Simulation summary

| Compound | Symmetry | Case | Functional | Remark | Result | measured |
|---|---|---|---|---|---|---|
| CaZnO2(11-20) surface | R-3m | film 8.0 angstroms in thickness | HSE03 | - | computed band gap 2.51 eV | - |
| NaLiNb2O6 | R3 | neutral missing O atom (3-fold site), supercell size: 40 atoms, reference: pure elements | rev-vdW-DF2 | doubtful: it includes the strain energy of another functional's geometry | formation energy 5.97 eV | - |
| Ca2SeS | P4/mmm | - | PBEsol | - | computed band gap 2.00 eV | - |
| cubic SrTiO3 | - | N atom occupying an O lattice site, substituted fraction x = 1/24 | optB88-vdW | doubtful: it includes the strain energy of another functional's geometry | substitution energy 5.11 eV | - |
| MoFeGa(100) surface | I4mm | film 5.7 angstroms in thickness | revPBE | doubtful | work function 3.83 eV | - |
| NiAs-type SnCu(11-20) surface | - | film 8.2 angstroms in thickness | PBEsol | - | density of states within about 0.2 eV of the Fermi level 0.442 states/eV per atom | - |
| Cu2GaAlO4 | C2/m | Sn atom occupying an Al lattice site, biaxial ε∥ = +2.4% on (10-10), doping level 1/4 | r²SCAN | - | computed widest gap near the Fermi level 1.013 eV; computed gap between filled and empty levels 0.000 eV | undoped CuAl0.5Ga0.5O2 (alloy, R-3m): band gap = 2.84 eV (optical absorption) |
| FeSi-type RhSn(001) surface | - | film 7.7 angstroms in thickness | PBEsol | - | work function 4.51 eV | - |
| Mg4ZnO5 | Immm | (010) surface, 6.3 Å film | r²SCAN | - | computed smallest direct gap 3.284 eV | - |
| GeSiN2O | Cc | neutral Ge-on-Si antisite, 30-atom cell | LDA | - | mean outward shift of the defect site's first shell of neighbours 0.094 Å; largest shift of a host atom 0.181 Å | - |
| ZrSnS4 | P2/m | - | HSE06 | - | computed smallest direct gap 1.502 eV | - |
| Mg2Zn2S3Se | P3m1 | (11-20) surface, 9.9 Å film | r²SCANh | - | computed smallest direct gap 3.623 eV | - |